Simulation summary

compound; symmetry; case; method; result; measured
RbZn4As3; P4/mmm, tetragonal; -; PBEsol; "unit cell dimension a 4.137 Å; unit-cell parameter c 10.24 Å"; a = 4.171, c = 10.355 Å (200 K, diffraction)
GeSi5; I-4m2; -; PBE; "unit cell dimension a 3.904 Å; unit-cell parameter c 16.55 Å; ρ_calc 2.806 g cm⁻³; average distance from each atom to its closest neighbor 2.383 Å; minimum interatomic distance excluding H atoms 2.375 Å"; -
InTaS2Se2; Pm, monoclinic; -; PBE+D3(BJ); "unit cell dimension a 5.825 Å; lattice parameter b 3.616 Å; unit-cell parameter c 6.684 Å; ρ_calc 6.114 g cm⁻³; average distance from each atom to its closest neighbor 2.524 Å; lattice parameter β (conventional cell) 92.30 deg"; -
Al4PAs2Sb; P-42m, tetragonal; N substituting for P, sublattice concentration 1/8; r2SCAN; "unit cell dimension a 5.717 Å; unit-cell parameter c 5.709 Å; doped-site bond distance d_avg, averaged over the 4 nearest neighbours 2.024 Å; atomic volume change ΔΩ/Ω_0 -1.965 %"; -
Zn2HfGeO6; R3, rhombohedral; -; PBEsol; "unit cell dimension a 5.138 Å; unit-cell parameter c 13.75 Å"; -
In3Ga2As4Sb; Imm2, orthorhombic; -; PBEsol; "unit cell dimension a 4.238 Å; lattice parameter b 4.256 Å; unit-cell parameter c 30.05 Å; ρ_calc 5.547 g cm⁻³; average distance from each atom to its closest neighbor 2.564 Å; minimum atomic pair distance r_min 2.503 Å"; -
Ge2SiN4; Pm, monoclinic; -; PBEsol; "unit cell dimension a 7.907 Å; lattice parameter b 3.024 Å; unit-cell parameter c 7.913 Å; lattice parameter β (conventional cell) 120.0 deg"; -
SnSi7; P-4m2; -; PBE; "unit cell dimension a 3.966 Å; unit-cell parameter c 11.27 Å"; -
W4Se5S3; Cm, monoclinic; As substituting for Se (site 3 of 5), sublattice concentration 1/10; PBE+D3(BJ); "unit cell dimension a 25.54 Å; lattice parameter b 3.236 Å; unit-cell parameter c 5.596 Å; doped-site bond distance d_avg, averaged over the 3 nearest neighbours 2.549 Å; atomic volume change ΔΩ/Ω_0 -0.679 %"; -
BeZnO2; I-42d, tetragonal; Al substituting for Zn, sublattice concentration 1/8; PBEsol; "unit cell dimension a 4.255 Å; unit-cell parameter c 8.008 Å; doped-site bond distance d_avg, averaged over the 4 nearest neighbours 1.828 Å; atomic volume change ΔΩ/Ω_0 0.708 %"; -
LaSeBr; Pnma, orthorhombic; -; PBE; "unit cell dimension a 7.834 Å; lattice parameter b 4.521 Å; unit-cell parameter c 9.550 Å"; -
ReP3; Pnma, orthorhombic; -; PBE; "unit cell dimension a 15.45 Å; lattice parameter b 3.147 Å; unit-cell parameter c 5.163 Å; ρ_calc 7.386 g cm⁻³; average distance from each atom to its closest neighbor 2.263 Å; minimum atomic pair distance r_min 2.220 Å"; ReP3 (phase not stated): density = 7.3 g/cm³ (pycnometer)